Simulation summary

| compound | space group | system | method | remark | result | experimental value |
|---|---|---|---|---|---|---|
| Si3H | - | Al on the Si site (Al_Si) (site 2 of 3) in a sheet, site fraction 1/24 | PBEsol | doubtful | WF 4.8 eV | - |
| rutile tin dioxide | P42/mnm | neutral O vacancy defect (Vac_O), O-rich case, periodic cell with 24 atoms | PBE | doubtful: it includes the strain energy of another functional's geometry | ΔEf 3.9 eV | - |
| Zn2MgO3 | P3m1 | Y on the Mg site (Y_Mg) (site 1 of 2), site fraction 1/6 | PBEsol | - | theoretical largest spacing between adjacent energy levels near the Fermi level 0.909 eV; theoretical energy gap between occupied and unoccupied states 0.000 eV | Zn2MgO3 (alloy, P63mc): band gap 3.99 eV (film, optical transmission) |
| Mo2Zr | I41/amd | with -0.8% equibiaxial strain applied parallel to (001) | PBEsol | - | near-Fermi-level density of states (DOS, window half-width ≈ 0.4 eV) 0.628 states/eV per atom | - |
| GeSb2Se2Te2 (0001) surface | R-3m | 13.0 Å thick layer | PBEsol | - | electron affinity χ 3.8 eV | - |
| CdH2 (111) surface | Fm-3m | 8.8 Å thick layer | PBE | doubtful: it includes the strain energy of another functional's geometry | surface energy 0.1 J/m^2 | - |
| PtTe | R-3m | sheet, 2 layers | r2SCAN+rVV10 | - | near-Fermi-level density of states (DOS, window half-width ≈ 0.2 eV) 0.444 states/eV per atom | - |
| PdAuSn8 | C222 | - | MACE-MPA-0 (machine-learned potential) | without LO-TO splitting | maximum zone-center phonon frequency (no LO-TO splitting) 138 cm-1 | - |